Compound & Symmetry & Case & Theory & Remark & Result & experiment \\
\hline
MoPt3 & Pmmm, No. 47 & - & HSE & - & formation enthalpy -0.30 eV atom⁻¹ & - \\
CaZnO2 & Cmcm, No. 63 & - & rigid-ion Morse (force field) & - & lowest optical-branch frequency at the BZ center (negative for an imaginary mode) -73.05 cm^-1 & - \\
In4AlP2Sb3 & R3m & - & PET-OMAD-S (machine-learned potential) & - & lowest optical-branch frequency at the BZ center (negative for an imaginary mode) 27.74 cm^-1 & - \\
Na2Pd3O4 & Immm, No. 71 & +1% uniaxial deformation along [001] & BLYP & - & cell volume per atom 13.3 Å^3/atom & - \\
K2LuTlI6 & R3 & - & r²SCAN & - & cell volume per atom 46.7 Å^3/atom & - \\
MgY2O4 & Imma & - & r2SCAN+D3(BJ)-ATM & - & cell volume per atom 13.9 Å^3/atom & - \\
RbK2LaBr6 & R3, No. 146 & - & N12 & - & elastic stiffness coefficient c33 13.18 GPa; elastic stiffness coefficient c44 5.16 GPa; Poisson's ratio (Voigt–Reuss–Hill average) 0.324; longitudinal sound velocity vl (polycrystalline) 2.313 km s⁻¹; transverse elastic wave velocity in the polycrystal 1.180 km s⁻¹; Debye temperature ΘD from the average sound velocity 113.0 K & - \\
fluorite-type MgH2 & - & - & LDA & - & calculated bandgap energy 0.00 eV & - \\
NaAg2AlF6 & Fm-3m, No. 225 & - & PET-MAD-S 1.6 (machine-learned potential) & - & shear modulus (VRH average) 26.56 GPa; E_VRH 70.72 GPa; elastic stiffness coefficient c11 130.6 GPa; elastic stiffness coefficient c12 39.41 GPa; elastic stiffness coefficient c44 18.21 GPa; Poisson's ratio (Voigt–Reuss–Hill average) 0.331 & - \\
ceria (CeO2) & - & under biaxial strain of -0.8% in the (001) plane & GGA-PBEsol & without LO-TO splitting & highest Γ-point phonon frequency 450 cm^-1 & unstrained CeO2 (cubic fluorite, Fm-3m): highest zone-centre phonon = 464 cm⁻¹ (ceramic, 300 K, Raman scattering) \\
SrSnF6 & Fm-3m, No. 225 & - & GGA-PBEsol & - & cell volume per atom 20.9 Å^3/atom & - \\
FeB-type HfB & Pnma, No. 62 & - & HSE & - & DOS near EF (about ±0.2 eV) 0.300 states/eV per atom & - \\
SnGe2Si5 & Pmm2 & -3.6% biaxial strain in the (100) plane, other dimensions held & GFN1-xTB (tight binding) & - & elastic strain energy 37.89 meV atom⁻¹; mean in-plane stress (negative in compression) -7.630 GPa & - \\
CdAlPSe & R3m, No. 160 & - & mBJ & - & electron effective mass m* 0.19 m_e & - \\
MgGa4P4S & R3m, No. 160 & - & r2SCAN+D3(BJ)-ATM & doubtful & electron effective mass m* 0.20 m_e & - \\
TaVIr6Al4 & I4/mmm, No. 139 & -1.2% uniaxial deformation along [001] & SevenNet-0 (machine-learned potential) & - & lowest optical-branch frequency at the BZ center (negative for an imaginary mode) 39.82 cm^-1 & - \\